Calculated properties

tetragonal TiHfSb [#139] | PBEsol | N(E) within ~0.2 eV of EF 0.980 states/eV per atom | arithmetic mean of the Voigt and Reuss shear moduli 30.05 GPa | aggregate Young's modulus Y (VRH) 82.83 GPa | C11 138.5 GPa | C12 100.9 GPa | C13 83.72 GPa
Sr2Ag2AsPO8 [Amm2] | Hartree-Fock | bulk modulus B0 73 GPa
orthorhombic Mg₃MnFe₂Pt₆ [#65] | LDA (remark: not the ground state; doubtful: it includes the strain energy of another functional's geometry) | ΔEf -0.4 eV/atom
orthorhombic La₄Pt₄Sb₃As [#44] | PBEsol | highest zone-center phonon frequency of the computed cell 209.5 cm^-1
ZnInGaGeN4 [Pm] | HSE06 | average volume per atom 12 A^3/atom
orthorhombic TaPt [#63], (010)-plane biaxial strain: -1.5% | r²SCAN | lattice constant a 2.760 Å | b-axis length 10.51 Å | cell length c 4.503 Å | theoretical density 19.13 g/cm3 | average nearest-neighbour interatomic distance 2.757 Å | smallest first-neighbour distance of tantalum 2.757 Å
orthorhombic LaCu₄Ga [#65] | LDA | average volume per atom 15 A^3/atom
rhombohedral ScSb₃Se₆ [#160] | r2SCAN+D3(BJ) | harmonic average of the effective mass of holes over crystal directions 0.618 m_0
tetragonal Ba₄CaSe₅ [#139] | PET-OMat-S+D3(BJ) (machine-learned potential) | arithmetic mean of the Voigt and Reuss shear moduli 23.03 GPa | aggregate Young's modulus Y (VRH) 57.94 GPa | C11 68.79 GPa | C12 38.15 GPa | C13 12.59 GPa | C33 94.59 GPa
tetragonal CuPd₃ [#139] | HSE06 | lowest zone-center optical phonon frequency (negative if imaginary) 131.8 cm^-1
hexagonal V₄C₂SSe [#187], lattice parameters set to Ti₄C₂SSe values | HSE06 | calculated electronic band gap 0.0 eV
rhombohedral In₄Al₃As₂Sb₅ [#160] | HISS | calculated minimum direct band gap 0.470 eV
monoclinic GeSi₇ [#8], (001)-plane biaxial strain: -2.4% | PBEsol+SOC | average volume per atom 20 A^3/atom
monoclinic Ta₂SiGe₃ [#5] | MACE-MPA-0 (machine-learned potential) | average volume per atom 16 A^3/atom
hexagonal BaAu₃Ga₂ [#191], lattice parameters set to BaPd₃Ga₂ values | PBEsol (remark: without LO-TO splitting) | highest optical phonon frequency at Γ 233 cm^-1
hexagonal LaSbAs [#187] | SevenNet-l3i5 (machine-learned potential) | ΔEf -0.7 eV/atom
Sn3O4 [P21/c] | rVV10 | ΔEf -1.6 eV/atom
Ga3AlP2Sb2 [Cmm2] | r²SCAN | bulk modulus B0 67 GPa
ThCr2Si2-type LaNi₂As₂, (001)-plane biaxial strain: -1.5% | PET-MAD-S 1.6 (machine-learned potential) (remark: without LO-TO splitting) | highest optical phonon frequency at Γ 243 cm^-1
Al4SbAs3 [Pm-3m] | PET-OMat-S (machine-learned potential) (remark: doubtful: the cell and its end members may not have kept one structure) | ΔE_mix vs. Fm3̄m AlAs and Fm3̄m AlSb 50.34 meV/atom
zinc-blende beryllium oxide, (001)-plane biaxial strain: +1.5% | PBEsol | average volume per atom 7 A^3/atom [measured: unstrained BeO (P63mc): volume = 6.90 Å³/atom (diffraction)]
chalcopyrite CuGaTe2 [I-42d], -0.75% uniaxial strain along [001] | r²SCAN (remark: without LO-TO splitting) | highest optical phonon frequency at Γ 205 cm^-1
monoclinic Mg₆TeS₄Se [#8] | r²SCAN | ΔEf -1.5 eV/atom
Li2O [Fm-3m], -1% uniaxial strain along [001] | WC | strain energy Es 0.556 meV/atom | axial stress under uniaxial loading (tensile positive) -1.956 GPa
tetragonal SrCu₂O₂ [#141], [110] axis strained uniaxially by +1.6% | r2SCAN+D4 | static k value 14
tetragonal GaB₄As₄Sb [#82] | r²SCAN | average electron effective mass 0.30 m_0
GaAl3P3Sb [Cm], -3% uniaxial strain along [010] | GFN1-xTB (tight binding) | average volume per atom 22 A^3/atom
rhombohedral LaBiFe₂O₆ [#155] | BEEF-vdW (remark: doubtful: the cell and its end members may not have kept one structure) | ΔE_mix vs. R3̄c LaFeO₃ and R3̄c BiFeO₃ -1.906 meV/atom
orthorhombic RbKGaF₅ [#47] | HSE06 | calculated minimum direct band gap 7.999 eV
tetragonal NbPd₆Ga [#123] | PBEsol | lowest zone-center optical phonon frequency (negative if imaginary) 103.1 cm^-1 | e-ph resistivity at 300 K (I ∥ ab) 25.68 micro-ohm cm | 300 K lattice-scattering resistivity along c 26.79 micro-ohm cm | electron-phonon interaction constant lambda 0.124 | mean free path le of conduction electrons at 300 K 19.33 nm
tetragonal AlGe₂Sb [#122], (001)-plane biaxial strain: +1.6% | PBEsol (remark: without LO-TO splitting) | highest optical phonon frequency at Γ 348 cm^-1
hexagonal K₂Ag₂SeTe [#187] | N12 | average volume per atom 30 A^3/atom